DFT results

DFT (LDA) predicts that Li<sub>2</sub>TaVO<sub>6</sub> (lithium tantalum vanadium oxide) (space group R3) has a density of 5.930 g/cm³, a mean distance to the nearest neighbour of 1.848 Å, a lattice constant a of 4.983 Å, a lattice constant c of 13.35 Å and a mean distance from the V site to its 6 nearest neighbours of 1.880 Å.
DFT (PBEsol) gives InGaSbAs (space group P3m1) a density of 5.566 g/cm³, a mean distance to the nearest neighbour of 2.599 Å, a lattice constant a of 4.294 Å, a lattice constant c of 21.37 Å and a mean distance from the Sb site to its 4 nearest neighbours of 2.704 Å.
DFT (PBEsol) gives cubic perovskite PbSnO<sub>3</sub> (-2% uniaxial strain parallel to [001]) a density of 9.263 g/cm³, a mean distance to the nearest neighbour of 2.190 Å, a shortest distance from Sn to its first shell of neighbours of 1.997 Å, a longest distance from Sn to its first shell of neighbours of 2.048 Å and a mean transverse strain of 0.527 %. Measurements on unstrained PbSnO3 (phase not stated) find a density of 8.1 g/cm³.
r2SCAN+D3(BJ) predicts that Ca2N (space group R-3m) has a density of 2.212 g/cm³, a mean distance to the nearest neighbour of 2.417 Å, a lattice constant a of 3.583 Å, a lattice constant c of 19.07 Å and a mean distance from the Ca site to its 3 nearest neighbours of 2.417 Å. Experimentally, it has a = 3.638 Å (anti-CdCl2 type).
DFT (PBEsol) gives AlSc5GaN7 (space group Cm) a density of 4.707 g/cm³, a mean distance to the nearest neighbour of 2.158 Å, a lattice constant a of 10.24 Å, a lattice constant b of 3.111 Å, a lattice constant c of 9.343 Å and a β of the conventional cell of 95.79 °.
rev-vdW-DF2 predicts that SnWS2Te2 (space group P3m1) has a density of 7.295 g/cm³, a mean distance to the nearest neighbour of 2.841 Å, a lattice constant a of 3.246 Å, a lattice constant c of 15.51 Å and a mean distance from the W site to its 6 nearest neighbours of 2.437 Å.
DFT (PBEsol) gives TlIn<sub>3</sub>P<sub>4</sub> (thallium indium phosphide) (space group P3m1) a density of 5.416 g/cm³, a mean distance to the nearest neighbour of 2.553 Å, a lattice constant a of 4.171 Å, a lattice constant c of 13.69 Å and a mean distance from the P site to its 4 nearest neighbours of 2.559 Å.
DFT (PBEsol) gives B1-MoN (space group Fm-3m) a density of 9.234 g/cm³, a mean distance to the nearest neighbour of 2.146 Å, a lattice constant a of 4.293 Å and a shortest distance from Mo to another atom of 2.146 Å. In experiments on MoN (B1, Fm-3m), a = 4.25 Å (film, approximate, from (200) spacing, ion beam deposited). In experiments on MoN (hexagonal), the density is 9.2 g/cm³ (298 K).
DFT (PBEsol) predicts that Pb<sub>2</sub>CGe (space group P-4m2) has a density of 8.395 g/cm³, a mean distance to the nearest neighbour of 2.453 Å, a lattice constant a of 4.013 Å, a lattice constant c of 6.130 Å and a mean distance from the Pb site to its 2 nearest neighbours of 2.371 Å.
DFT (r2SCAN) predicts that In<sub>3</sub>PAs<sub>2</sub> (space group C222) has a density of 5.278 g/cm³, a mean distance to the nearest neighbour of 2.595 Å, a lattice constant a of 6.041 Å, a lattice constant b of 18.11 Å and a lattice constant c of 6.042 Å.
DFT (PBE) gives the Pd-Co compound PdCo (space group R-3m) (remark: not the ground state) a density of 10.25 g/cm³, a mean distance to the nearest neighbour of 2.644 Å, a lattice constant a of 2.687 Å, a lattice constant c of 12.85 Å and a mean distance from the Pd site to its 12 nearest neighbours of 2.666 Å.
DFT (PBE) predicts that LiFeO<sub>2</sub> (lithium iron oxide) (space group I4<sub>1</sub>/amd) has a density of 4.261 g/cm³, a mean distance to the nearest neighbour of 2.051 Å, a lattice constant a of 5.877 Å, a lattice constant c of 8.555 Å and a mean distance from the Fe site to its 6 nearest neighbours of 2.041 Å. When LiFeO2 (cubic, Fm-3m) is measured, the density is 4.368 g/cm³ (single crystal).
DFT (PBEsol) predicts that SnGe (tin germanide) (space group P6<sub>3</sub>mc) has a density of 5.584 g/cm³, a mean distance to the nearest neighbour of 2.640 Å, a lattice constant a of 4.307 Å, a lattice constant c of 7.082 Å and a shortest distance from Sn to another atom of 2.640 Å.
rev-vdW-DF2 gives Cd4SeS3 (space group P4/mmm) a density of 6.143 g/cm³, a mean distance to the nearest neighbour of 2.720 Å, a lattice constant a of 3.910 Å, a lattice constant c of 11.05 Å and a mean distance from the Cd site to its 3 nearest neighbours of 2.745 Å.
DFT (PBEsol) predicts that ZnSiN2 (space group R3m) has a density of 4.822 g/cm³, a mean distance to the nearest neighbour of 1.779 Å, a lattice constant a of 3.058 Å, a lattice constant c of 15.49 Å and a mean distance from the Si site to its 4 nearest neighbours of 1.821 Å.
DFT (PBE) gives B2 AgMg a density of 5.928 g/cm³, a mean distance to the nearest neighbour of 2.886 Å, a lattice constant a of 3.333 Å and a mean distance from the Mg site to its 8 nearest neighbours of 2.886 Å. Experimentally, it has a density of 6.013 g/cm³ (beta', single crystal, 350 K) and a = 3.23 Å (diffraction).
PBE+D3(BJ) predicts that Ti<sub>2</sub>S<sub>3</sub>Se (space group P3m1) has a density of 3.947 g/cm³, a mean distance to the nearest neighbour of 2.448 Å, a lattice constant a of 3.343 Å, a lattice constant c of 11.77 Å and a mean distance from the Ti site to its 6 nearest neighbours of 2.462 Å.
DFT (PBEsol) gives ScGaO3 (space group C2/m) a density of 4.611 g/cm³, a mean distance to the nearest neighbour of 1.887 Å, a lattice constant a of 12.79 Å, a lattice constant b of 3.161 Å, a lattice constant c of 5.936 Å and a β of the conventional cell of 102.4 °.
DFT (PBE) predicts that Pb<sub>2</sub>Zr<sub>2</sub>P<sub>3</sub>Cl<sub>3</sub> (space group P-6m2) has a density of 5.728 g/cm³, a mean distance to the nearest neighbour of 2.703 Å, a lattice constant a of 6.274 Å, a lattice constant c of 6.771 Å and a mean distance from the Zr site to its 7 nearest neighbours of 2.689 Å.
DFT (PBE) predicts that LiTaO<sub>3</sub> (lithium tantalum oxide) (space group P4/mbm) has a density of 6.742 g/cm³, a mean distance to the nearest neighbour of 2.068 Å, a lattice constant a of 5.427 Å, a lattice constant c of 3.945 Å and a shortest distance from Ta to another atom of 1.972 Å. When LiTaO3 (R3c) is measured, the density is 7.454 g/cm³.
DFT (PBEsol) predicts that In2GaAlS6 (space group P-6m2) has a density of 4.175 g/cm³, a mean distance to the nearest neighbour of 2.429 Å, a lattice constant a of 3.948 Å, a lattice constant c of 15.29 Å and a mean distance from the S site to its first shell of neighbours of 2.465 Å.
DFT (PBEsol) predicts that ZrTiGe2 (space group Pmmn) has a density of 6.860 g/cm³, a mean distance to the nearest neighbour of 2.644 Å, a lattice constant a of 3.786 Å, a lattice constant b of 7.462 Å, a lattice constant c of 4.873 Å and a mean distance from the Zr site to its 12 nearest neighbours of 2.951 Å.
DFT (PBEsol) gives the Co-Al compound CoAl (space group P2<sub>1</sub>3) (-1% uniaxial strain parallel to [001]) a density of 6.108 g/cm³, a mean distance to the nearest neighbour of 2.357 Å, a shortest distance from Al to its first shell of neighbours of 2.357 Å, a longest distance from Al to its first shell of neighbours of 2.817 Å and a mean transverse strain of 0.268 %. In experiments on unstrained CoAl (Pm-3m), the density is 6.04 g/cm³ (given as specific gravity).
DFT (PBEsol) predicts that FeRu (space group Pm-3m) has a density of 10.48 g/cm³, a mean distance to the nearest neighbour of 2.528 Å, a lattice constant a of 2.919 Å and a shortest distance from Ru to another atom of 2.528 Å.